First-principles data

Task: estimate the HSE06+D3 result for iodine(V) fluoride (No. 36) (at 1 GPa).
Answer: calculated smallest direct gap 6.461 eV

Q: What does BEEF-vdW give for the Sc-Ir-Ni-Pt compound Sc$_2$IrNi$_2$Pt (No. 1)?
A: The density of states within about 0.4 eV of the Fermi level is 0.873 states/eV per atom.

Q: What does SCAN+rVV10 give for IrC$_4$N$_2$H$_4$Br$_2$ (No. 65) (remark: doubtful: a missing or small moment may come from starting with too little spin, or none)?
A: The density of states within about 0.4 eV of the Fermi level is 0.231 states/eV per atom.

Q: What does r2SCAN meta-GGA give for ordered Rb$_2$MgSn$_{0.5}$Si$_{0.5}$ (No. 38) (on the lattice of Cs4Mg2SnSi)?
A: The shear modulus (Hill average) is 4.80 GPa, the Young's modulus (Hill average) is 12.07 GPa, the Poisson's ratio (Hill average) is 0.257, the longitudinal speed of sound in a polycrystal is 2.439 km/s and the transverse speed of sound in a polycrystal is 1.395 km/s.

Task: estimate the GGA-PBEsol result for the Mg-Rh-Pt compound Mg$_6$Rh$_2$Pt (No. 164) (-2% biaxial strain in the (0001) plane).
Answer: density of states within about 0.2 eV of the Fermi level 0.287 states/eV per atom, energy relative to the unstrained cell 8.666 meV/atom and mean in-plane stress, positive in tension -4.367 GPa

In the lab, unstrained C20H20F6O4PS12 (P-1) shows a volume of 12.20 Å³/atom (293 K, diffraction).
Task: estimate the r2SCAN+D4 result for C$_{20}$H$_{20}$F$_6$O$_4$PS$_{12}$ (No. 2) (-0.75% uniaxial strain along [010]).
Answer: volume 11.8 Å³/atom

Task: estimate the EAM (force field) result for TiWMo2Co12 (P-6m2).
Answer: volume 12.3 Å³/atom

Q: What does r2SCAN+D3(BJ) give for C$_6$H$_{10}$N$_{22}$O$_4$ (No. 2) (at 1.5 GPa)?
A: The lowest optical phonon at the zone centre (negative if imaginary) is 59.13 cm⁻¹.

Q: What does HSE06 hybrid DFT give for the Ti-Ni-Cu compound TiNi$_5$Cu$_2$ (No. 139) (-1.6% biaxial strain in the (001) plane)?
A: The volume is 11.1 Å³/atom.

Task: estimate the GGA-PBEsol result for Eu$_2$SiN$_2$O$_2$ (No. 164).
Answer: density of states within about 0.2 eV of the Fermi level 1.476 states/eV per atom, spin polarisation near the Fermi level 99.84 % and largest spin moment on one atom 6.019 μB

Q: What does HSE06 hybrid DFT give for the calcium indium oxide Ca$_3$In$_2$O$_6$ (No. 139) (on the lattice of Sr3In2O6)?
A: The calculated band gap is 2.12 eV.

Q: What does r2SCAN meta-GGA give for the indium gallium antimonide InGa$_6$Sb$_7$ (No. 160)?
A: The volume is 29.8 Å³/atom.

Task: estimate the HISS result for the gadolinium nickel silicide GdNiSi (No. 109).
Answer: net magnetic moment 2.40 μB/atom

Task: estimate the DFT-LDA result for COSe (No. 160) (on the lattice of COS).
Answer: mean electron effective mass 1.00 m_e

Q: What does HSE06 hybrid DFT give for GdAgOSe (P4/nmm) (on the lattice of LaAgOSe)?
A: The net magnetic moment is 1.75 μB/atom.

Q: What does rigid-ion Morse (force field) give for post-perovskite iron sesquioxide (No. 63) (+1.2% biaxial strain in the (010) plane)?
A: The energy relative to the unstrained cell is 3.572 meV/atom and the mean in-plane stress, positive in tension is 5.245 GPa.

Q: What does BEEF-vdW give for W3MoSi2 (Fmm2) (-1% uniaxial strain along [100])?
A: The volume is 14.6 Å³/atom.

Q: What does MS-PBEl give for the Co-Au-Ni compound CoAu$_2$Ni$_2$ (No. 107) (remark: doubtful: it includes the strain energy of another functional's geometry)?
A: The formation energy is 0.09 eV/atom.

Q: What does DFT-LDA give for the Mn-Pd-Ni compound Mn$_2$PdNi$_3$ (No. 10)?
A: The density of states within about 0.2 eV of the Fermi level is 1.022 states/eV per atom, the spin polarisation near the Fermi level is 7.04 % and the largest spin moment on one atom is 3.405 μB.

Q: What does HSE06 hybrid DFT give for ScAuLiAl (F-43m)?
A: The volume is 16.4 Å³/atom.

Task: estimate the SevenNet-0 (machine-learned potential) result for SrCuSeF (No. 129).
Answer: formation energy -2.03 eV/atom

Q: What does HSE06 hybrid DFT give for the Mo-Co-Ag compound Mo$_3$Co$_3$Ag$_2$ (No. 25) (remark: doubtful)?
A: The volume is 15.0 Å³/atom.

Q: What does vdW-DF give for the Ag-Cu compound AgCu$_7$ (No. 187)?
A: The density of states within about 0.2 eV of the Fermi level is 0.289 states/eV per atom.

Q: What does HSE06 hybrid DFT give for the actinium cadmium bismuth oxide AcCd$_2$BiO$_6$ (No. 146) (R3 order with 71% unlike pairs)?
A: The calculated band gap is 2.29 eV.